heazlewoodite (Ni3S2) / r2SCAN+D3 / spin moment of nickel 0.00 μB
O'3-NaNiO2 / HSE06+D3 / spin moment of nickel 0.86 μB; vs experiment: ordered moment = 1 μB (monoclinic Jahn-Teller distorted layered structure, powder, for Ni, neutron diffraction)
Yb2Ni12P7 (P-6) / HSEsol / spin moment of nickel 0.26 μB
Ni2TiIn (Fm-3m) / PBEsol / spin moment of nickel 0.00 μB / spin moment of titanium 0.00 μB